Computed values

We ran DFT-PBE on Dy2Fe2PtSi5 (Ibam, #72) and found that its E_f is -0.7 eV/atom.
When LiSrZrNbO6 (F-43m) is calculated with DFT (LDA), the E_f is -3.2 eV/atom.
We ran DFT-PBEsol on KScNb2O6 (P4/mmm, #123) and found that its E_f is -2.5 eV/atom.
We ran DFT-r2SCAN on orthorhombic perovskite MgTiO3 and found that its E_f is -3.2 eV/atom. When MgTiO3 (R-3) is measured, the formation enthalpy is -1570 kJ/mol (298 K, Kubaschewski's thermochemical tables).
We ran RPBE on CoPd (P3m1, #156) (remark: doubtful: it includes the strain energy of another functional's geometry) and found that its E_f is 0.1 eV/atom.
When Ta3VO10 (P4mm) is calculated with TPSS (remark: doubtful: it includes the strain energy of another functional's geometry), the E_f is -2.5 eV/atom.
We ran PW91 on Pt2Ir2GeSi3 (Pm, #6) (remark: doubtful: it includes the strain energy of another functional's geometry) and found that its E_f is -0.6 eV/atom.
When ordered ZrS0.5Se1.5 (P-3m1, #164) is calculated with PBE+D3(BJ), the E_f is -1.3 eV/atom.
We ran DFT-PBE on Cs2SeBr6 (Fm-3m, #225) (remark: doubtful: it includes the strain energy of another functional's geometry) and found that its E_f is -1.1 eV/atom.
We ran PET-MAD-S 1.6 (machine-learned potential) on MgPb2Zn3S6 (P4/mmm, #123) and found that its E_f is -0.7 eV/atom.
When FeNi2Pt (Pmmm, #47) is calculated with PET-OMat-S (machine-learned potential), the E_f is -0.1 eV/atom.
When CdZnSn4O10 (Amm2, #38) is calculated with DFT-r2SCAN, the E_f is -1.7 eV/atom.
We ran SevenNet-l3i5 (machine-learned potential) on ordered CdS0.5Se0.5 (Amm2, #38) (remark: doubtful: it includes the strain energy of another functional's geometry) and found that its E_f is -0.4 eV/atom.
We ran MACE-MPA-0 (machine-learned potential) on Pb3ZnS2Se2 (P3m1, #156) and found that its E_f is -0.4 eV/atom.
When PtNi2Sn (Fm-3m, #225) is calculated with SevenNet-l3i5 (machine-learned potential), the E_f is -0.2 eV/atom.
When Sr2TiRuO6 (P4/mmm, #123) is calculated with DFT-r2SCAN (remark: doubtful), the E_f is -2.8 eV/atom.
When hexagonal GeSb2Te4 (R-3m) is calculated with PET-MAD-S 1.6 (machine-learned potential), the E_f is 0.0 eV/atom. Experiment gives it a formation enthalpy of -79.14 kJ/mol, or -0.1172 eV/atom (layered tetradymite-like, 298 K, silver-saturated, extrapolated from 455-505 K, EMF of galvanic cells).
We ran SevenNet-0+D3(BJ) (machine-learned potential) on Lu2AsPO8 (I-4m2, #119) and found that its E_f is -2.8 eV/atom.
When PdNi3GeSi (Pmma, #51) is calculated with WC (remark: doubtful: it includes the strain energy of another functional's geometry), the E_f is -0.4 eV/atom.
We ran DFT (LDA) on Cu4C2N3F3 (P-62m, #189) and found that its E_f is 0.1 eV/atom.
We ran MACE-MPA-0 (machine-learned potential) on ordered Ta0.125Nb0.875C (P2/m, #10) and found that its E_f is -0.6 eV/atom.
We ran DFT-PBE on Li4SnO4 (P-1, #2) (remark: doubtful: it includes the strain energy of another functional's geometry) and found that its E_f is -1.8 eV/atom.
When CaH2 (P42/mnm, #136) is calculated with PW91 (remark: doubtful: it includes the strain energy of another functional's geometry), the E_f is -0.5 eV/atom. As measured, CaH2 (orthorhombic, C29 type, Pnma) has a formation enthalpy of -45.1 kcal/mol.
When V6AlP (Pm-3, #200) is calculated with DFT-PBE, the E_f is -0.4 eV/atom.